Computed values

Formula, Symmetry, System, Method, Calculated band gap [eV], experiment
As2Pd2Sr, P4/nmm, "(100)-oriented surface, slab thickness = 6.7 Å", optB86b-vdW, 0.00, "bulk As2Pd2Sr (ThCr2Si2 type, collapsed tetragonal, I4/mmm): band gap = 0 eV (a metal, no gap)"
Sr2PbMgNb2O9, P-3m1, -, HSEsol, 4.26, -
Ca4I5Br3, Cm, -, HSE06@PBE, 4.78, -
N2TiZr, P-6m2, "(11-20)-oriented surface, slab thickness = 6.1 Å", PW91, 0.00, -
Al2O7Si2, C2/c, "(001)-oriented surface, slab thickness = 8.8 Å", PBE0@PBE, 7.19, -
BrCdS2Sb, C2/m, "(010)-oriented surface, slab thickness = 3.9 Å", r²SCAN+D3(BJ), 2.86, -
MoSSe, -, nanosheet, GLLB-SC, 2.10, -
MgO3Si, Ibam, -, PBEsol, 4.32, "MgO3Si (enstatite, Pbca): band gap = 8.8 eV (300 K, normal-incidence specular reflectance)"
Hf2SSe3, Pm, "nanosheet, 3-layer-thick film", HSE06@PBE, 1.35, "bulk Hf2SSe3 (alloy, P-3m1): band gap = 1.35 eV (300 K, optical absorption edge)"
ZnO, -, "(100) film, about 11 Å thick, with Mg for the outermost Zn", r2SCAN, 1.81, -
ZnCdGe2P4, I-4, -, LDA, 1.10, -
Ge2S5Sc2, P-3m1, -, LAK, 1.35, -
BaZnOS, Cmcm, "(100) surface, 7.8 Å film", HSEsol, 3.19, "bulk BaZnOS (Cmcm): band gap = 3.9 eV (powder, diffuse reflectance)"
Ta, -, "(110) film, about 14 Å thick", PBE, 0.00, -
zinc-blende SiGe, F-43m, "(110) surface, 21.5 Å film, hydrogen-capped", PBEsol, 0.67, "Si0.5Ge0.5 (alloy, amorphous): optical gap = 1.43 eV (film, hydrogenated a-Si,Ge:H, about 50 at.% Ge, magnetron sputtered, Tauc plot)"
AsGePZn, R3m, "(11-20)-oriented surface, slab thickness = 7.8 Å", PBE+D3, 0.42, -